Calculations on RuC$_3$O$_3$I$_2$ [C2/m, #12] with r²SCAN+rVV10 yield an E$_{form}$ of -0.67 eV per atom. Calculations on Fe2GeO4 [Fd-3m] with DFT (PBE) yield an E$_{form}$ of -1.23 eV per atom. Calculations on RuBeGe [Pnma, #62] with r2SCAN meta-GGA yield an E$_{form}$ of -0.26 eV per atom. With r²SCAN+rVV10, we obtain for Rb$_2$CuGaI$_6$ [P1, #1] an E$_{form}$ of -0.93 eV per atom. With r2SCAN meta-GGA, we obtain for RbMgSb [P4/nmm] an E$_{form}$ of -0.74 eV per atom. Calculations on Ra$_2$AcBiO$_6$ [Fm$\bar{3}$m, #225] with HSE06 hybrid DFT yield an E$_{form}$ of -2.27 eV per atom. With DFT (PBE), we obtain for Co$_2$CrSi Heusler alloy an E$_{form}$ of -0.31 eV per atom. Calculations on BaMg$_2$P$_2$ [P$\bar{3}$m1, #164] with HSE06 hybrid DFT yield an E$_{form}$ of -1.07 eV per atom. With HSEsol, we obtain for Rb$_2$CuTaS$_4$ [Fddd, #70] an E$_{form}$ of -1.22 eV per atom. With r2SCAN meta-GGA, we obtain for YbHf$_2$Ta$_3$Ge$_3$ [I4/mmm, #139] an E$_{form}$ of -0.58 eV per atom. Calculations on Cd$_3$(AsO$_4$)$_2$ [P$\bar{1}$, #2] with r2SCAN meta-GGA yield an E$_{form}$ of -1.42 eV per atom. When Cd3(AsO4)2 (phase not stated) is measured, the formation enthalpy is -1934.3 kJ/mol (298.15 K). With DFT (PBEsol), we obtain for KHgBO$_3$ [C2/c, #15] an E$_{form}$ of -1.60 eV per atom. With r2SCAN meta-GGA, we obtain for CoVO$_3$ [Pna2$_1$, #33] an E$_{form}$ of -2.04 eV per atom. Calculations on HfSiTe [P4/nmm, #129] with DFT (PBE) yield an E$_{form}$ of -0.71 eV per atom. With r²SCAN+U, we obtain for Cs$_2$Co$_2$O$_5$ [P2$_1$, #4] an E$_{form}$ of -1.22 eV per atom. With r2SCAN meta-GGA, we obtain for VWFe [I4mm, #107] an E$_{form}$ of 0.10 eV per atom. Calculations on Cu2O3 [R-3c] with r2SCAN meta-GGA yield an E$_{form}$ of -0.56 eV per atom. Calculations on TiH [Fm$\bar{3}$m, #225] with r2SCAN meta-GGA yield an E$_{form}$ of -0.36 eV per atom. Calculations on CaPtAl [Pnma, #62] (NM calculation) with r2SCAN meta-GGA yield an E$_{form}$ of -1.03 eV per atom. With r²SCAN+U, we obtain for magnesite (MgCO3) [R-3c] an E$_{form}$ of -2.30 eV per atom. When it is measured, the formation enthalpy is -1096 kJ/mol (298 K). With r2SCAN meta-GGA, we obtain for LiMnO$_2$ [C2/c, #15] an E$_{form}$ of -2.16 eV per atom. Experiment gives LiMnO2 (Pmmn) a formation enthalpy of -839.4 kJ/mol (powder, 300 K). With DFT (PBE), we obtain for Ti6FeSb2 [P-62m] an E$_{form}$ of -0.41 eV per atom. With DFT (PBE), we obtain for Li$_2$Y$_3$Mn$_2$Te$_8$ [P$\bar{3}$m1, #164] an E$_{form}$ of -0.93 eV per atom. With r2SCAN meta-GGA, we obtain for Zn2Ni3GaO8 [R3m] an E$_{form}$ of -1.41 eV per atom. With r2SCAN meta-GGA, we obtain for AlMoF6 [R-3] an E$_{form}$ of -3.22 eV per atom. With DFT (PBE), we obtain for CaRu$_2$As$_2$ [I4/mmm, #139] an E$_{form}$ of -0.64 eV per atom. With r2SCAN meta-GGA, we obtain for PuFe$_4$P$_{12}$ [Im$\bar{3}$, #204] an E$_{form}$ of -0.56 eV per atom. Calculations on RbCoGe$_2$O$_6$ [C2/c, #15] with r²SCAN+rVV10 yield an E$_{form}$ of -1.69 eV per atom. With r2SCAN meta-GGA, we obtain for Co$_2$MoGa [Fm$\bar{3}$m, #225] an E$_{form}$ of -0.08 eV per atom. With PBE0, we obtain for PbFCl-type SrClF an E$_{form}$ of -3.44 eV per atom. With r2SCAN meta-GGA, we obtain for Lu$_2$BeC$_2$ [I4/mmm, #139] an E$_{form}$ of -0.46 eV per atom. Calculations on Pb2MnSiO6 [P21] with r²SCAN+U yield an E$_{form}$ of -2.00 eV per atom.